{"formula": "Cu2YLaO4", "sg": "P-3m1", "case": "m/n superlattice, m = 1, n = 1", "xc": "SevenNet-l3i5 (machine-learned potential)", "volume [Å³ per atom]": 17.1}
{"formula": "K3Rb3TeS2Se3", "sg": "R3", "case": "uniaxial strain ∥ [1-100]: +0.75%", "xc": "HSE06 hybrid DFT", "volume [Å³ per atom]": 37.9}
{"formula": "Ca3N2", "sg": "P-3m1", "case": "(10-10) biaxial strain, ε = +1.2%", "xc": "r2SCAN+D3(BJ)-ATM", "volume [Å³ per atom]": 17.0}
{"formula": "Bi3AuNi", "sg": "P21/m", "xc": "MACE-MPA-0 (machine-learned potential)", "volume [Å³ per atom]": 25.6}
{"formula": "GaLiSi2O6", "sg": "C222", "experimental value": "GaLiSi2O6 (P21/c): volume = 10.03 Å³/atom (125 K, diffraction)", "xc": "HSE06 hybrid DFT", "volume [Å³ per atom]": 13.4}
{"formula": "AlTe", "sg": "R3m", "case": "P = 1.5 GPa", "xc": "rev-vdW-DF2", "volume [Å³ per atom]": 29.8}
{"formula": "CoN", "sg": "F-43m", "case": "P = 12 GPa", "xc": "HISS", "volume [Å³ per atom]": 8.8}
{"formula": "AuB", "sg": "P-3m1", "xc": "SevenNet-l3i5 (machine-learned potential)", "volume [Å³ per atom]": 13.1}
{"formula": "SnHfO4", "sg": "Cmmm", "case": "P = 5 GPa", "xc": "HSE06 hybrid DFT", "volume [Å³ per atom]": 12.0}
{"formula": "Ga3In3Co4Mn2", "sg": "I4/mmm", "xc": "DFT (PBEsol)", "volume [Å³ per atom]": 13.6}
{"formula": "Al2Y", "sg": "P6/mmm", "case": "(0001) biaxial strain, ε = -2%", "xc": "r2SCAN meta-GGA", "volume [Å³ per atom]": 20.6}
{"formula": "TaSe2", "sg": "P-6m2", "experimental value": "TaSe2 (P63/mmc): volume = 21.75 Å³/atom (diffraction)", "xc": "rVV10", "volume [Å³ per atom]": 22.8}